Simulation summary

HSE06+D3 gives calcite-type ZnCO3 a calculated Eg^dir of 6.89 eV.
vdW-DF2 gives Tm2CdS4 (Fd-3m) (remark: 4f levels left out) a calculated Eg^dir of 1.20 eV. In experiments on it, the band gap is 2.4 eV (spinel).
r²SCANh gives NaFeO2 (Pna2_1) a calculated Eg^dir of 4.11 eV.
r²SCAN0 predicts that Bi2O2Se (I4/mmm) (geometry: r2SCAN) has a calculated Eg^dir of 3.03 eV.
optB86b-vdW gives α-K2Hg3Sn2S8 a calculated Eg^dir of 1.76 eV.
PBE0 gives orthorhombic SiSe2 (structure relaxed with r2SCAN+rVV10) a calculated Eg^dir of 3.57 eV.
r²SCANh gives zinc-blende CdTe (F-43m) (structure relaxed with r2SCAN+rVV10) a calculated Eg^dir of 1.71 eV. When it is measured, the band gap is 1.49 eV (300 K).
revPBE gives CsDyCdSe3 (Cmcm) (remark: 4f levels left out) a calculated Eg^dir of 2.14 eV. When it is measured, the band gap is 2.51 eV (single crystal, (001) face).
r²SCANh predicts that m-GaTe has a calculated Eg^dir of 1.99 eV. As measured, GaTe (C2/m) has a band gap of 1.66 eV (monoclinic layered, photoluminescence).
HSE06 hybrid DFT gives Pb2Nb2O3(SeO3)4 (C2/c) (geometry: r2SCAN) a calculated Eg^dir of 3.88 eV.
HISS predicts that T′-Nd2CuO4 (structure optimized with r2SCAN+U) (remark: 4f levels left out) has a calculated Eg^dir of 3.77 eV.
r²SCANh gives SnP2S6 (R3) (structure relaxed with r2SCAN+rVV10) a calculated Eg^dir of 2.33 eV.
HSEsol predicts that Cs2AgBiCl6 double perovskite (Fm-3m) has a calculated Eg^dir of 3.78 eV.
RPBE gives gamma-CuBr a calculated Eg^dir of 0.49 eV. Experimentally, it has a band gap of 3.08 eV.
r²SCAN0 gives Aurivillius-phase SrBi2Nb2O9 (Cmc2_1) a calculated Eg^dir of 4.71 eV. Experimentally, SrBi2Nb2O9 (Cmc21) has a band gap of 3.43 eV (powder, UV-visible absorption edge).
G0W0@HSE06 gives Ba6SbB3S12 (P2_1/c) (structure relaxed with r2SCAN+rVV10) a calculated Eg^dir of 4.18 eV.
LC-ωPBE gives Cs2AgSbCl6 double perovskite (Fm-3m) (structure relaxed with r2SCAN+rVV10) a calculated Eg^dir of 7.86 eV.
LC-ωPBE gives Tl2SnS3 (C2/m) (structure relaxed with r2SCAN+rVV10) a calculated Eg^dir of 5.82 eV. In the lab, it shows a band gap of 1.44 eV (monoclinic).
BLYP predicts that parawollastonite-type CdSiO3 has a calculated Eg^dir of 2.50 eV. Experimentally, it has a band gap of 5.1 eV (powder, 10 K, synchrotron UV-VUV luminescence excitation edge).
HSE06 hybrid DFT predicts that frankdicksonite (BaF2) has a calculated Eg^dir of 8.84 eV. Measurements on BaF2 (Fm-3m) find a smallest direct gap of 11.0 eV (far-UV reflectance).
revPBE+D3 predicts that Cs2ZnGe3Te8 (P2_12_12_1) has a calculated Eg^dir of 0.39 eV. Experimentally, Cs2ZnGe3Te8 (P212121) has a band gap of 1.07 eV (orthorhombic).
G0W0@r²SCAN gives CaMg2Bi2 (P-3m1) (on the r2SCAN+rVV10 structure) a calculated Eg^dir of 1.48 eV.
an optimally tuned hybrid with spin-orbit coupling predicts that BiTeCl (P6_3mc) (structure relaxed with r2SCAN+rVV10) has a calculated Eg^dir of 0.95 eV. When it is measured, the band gap is 0.77 eV (an absorption edge that doping may raise slightly, at 5 K, by infrared transmission, on thin flakes).
DD-RSH-CAM with spin-orbit coupling predicts that TlHgCl3 (Pnma) (on the r2SCAN+rVV10 structure) has a calculated Eg^dir of 4.35 eV. Experiment gives it a band gap of 2.74 eV (single crystal, 292 K, optical absorption edge).